{"formula": "Ba2TaSbO6", "sg": "#146", "xc": "HSE06 hybrid DFT", "calculated minimum direct band gap [eV]": 4.09, "mass density [g/cc]": 6.80, "decomposition energy (negative if stable) [meV/atom]": 116}
{"formula": "InTeCl", "sg": "Pnnm", "xc": "r2SCAN+rVV10", "calculated minimum direct band gap [eV]": 2.16}
{"formula": "K2TiNiH6", "sg": "P-3m1", "xc": "r2SCAN+rVV10", "calculated minimum direct band gap [eV]": 0.69}
{"formula": "Zn2NCl", "sg": "I-42d", "xc": "HSE06 hybrid DFT", "calculated minimum direct band gap [eV]": 3.17, "experimental value": "Zn2NCl (Pna21): band gap 3.21 eV"}
{"formula": "Cd(NH3)I", "sg": "#12", "xc": "HSE06+D3", "calculated minimum direct band gap [eV]": 3.15, "mass density [g/cc]": 3.52, "decomposition energy (negative if stable) [meV/atom]": 68}
{"formula": "SnSb2Te4", "sg": "R-3m", "xc": "HSE06 hybrid DFT", "calculated minimum direct band gap [eV]": 0.63, "mass density [g/cc]": 6.26, "decomposition energy (negative if stable) [meV/atom]": 2, "experimental value": "density 6.493 g/cm³ (trigonal, calculated from lattice parameters)"}
{"formula": "Zn2GaTe2Cl3", "sg": "#5", "xc": "HSE06 hybrid DFT", "calculated minimum direct band gap [eV]": 3.76}
{"formula": "alpha′-Ca(BH4)2", "xc": "HSE06 hybrid DFT", "calculated minimum direct band gap [eV]": 6.62}